Calculated properties

Experiment gives unstrained MnTe (NiAs type, P63/mmc) an ordered moment of 5 μB (for Mn). When manganese telluride (MnTe) [P4/nmm, #129] (at the lattice parameters of CoTe) is calculated with rev-vdW-DF2, the density of states within about 0.2 eV of the Fermi level is 0.801 states/eV per atom, the mean Fermi velocity is 2.670 10⁵ m/s, the spin polarisation near the Fermi level is 23.26 % and the largest spin moment on one atom is 1.717 μB.
When PdSi (Pnma) is measured, the formation enthalpy is -57.8 kJ/mol. We ran optB88-vdW on MnP-type PdSi [Pnma] and found that its energy of formation is -0.42 eV per atom.
When STe₄Zn₅ [R3̄m, #166] is calculated with MS2 (remark: doubtful), the density of states within about 0.2 eV of the Fermi level is 0.343 states/eV per atom.
We ran SevenNet-l3i5 (machine-learned potential) on F₈SrY₂ [P4/mmm, #123] and found that its elastic constant C44 is 28.08 GPa, its Poisson's ratio (Hill average) is 0.272, its longitudinal speed of sound in a polycrystal is 5.495 km/s, its transverse speed of sound in a polycrystal is 3.075 km/s and its elastic Debye temperature is 404.5 K.
When Ag₆CaGe₂ [P4/mmm, #123] ((001) plane strained biaxially by -2%) is calculated with HSE12s, the theoretical band gap is 0.00 eV.
We ran r2SCAN+D3(BJ) on AgO₇S₂Ta [Cmcm, #63] ((100) biaxial strain, ε∥ = +1.6%, ε⊥ = 0) (remark: doubtful) and found that its mean electron mass is 2.23 electron masses.
We ran HSE06 hybrid DFT on Ca₂GeMg₂Si [P2₁/m, #11] and found that its theoretical band gap is 0.29 eV.
When L10 MnPt ((100) plane strained biaxially by +2%) is calculated with HSE06 hybrid DFT (remark: doubtful: the run may have ended in a false, metastable or unconverged electronic or spin state), the density of states within about 0.4 eV of the Fermi level is 0.277 states/eV per atom.
When AlSbSiS [P3m1] is calculated with r2SCAN+D3(BJ), the volume is 25.4 Å³ per atom.
In the lab, unstrained Co2C (Pnnm) shows a volume of 9.38 Å³/atom (diffraction). We ran PET-OMAD-S (machine-learned potential) on dicobalt carbide (Co₂C) [Pnnm, #58] (-0.75% axial strain in the [100] direction) and found that its volume is 8.7 Å³ per atom.
We ran TASK on a sheet of InSiTe3 and found that its electron affinity is 4.00 eV.
When FeSi2 [I4/mmm] is calculated with HSE06 hybrid DFT, the net moment is 0.66 μB per atom.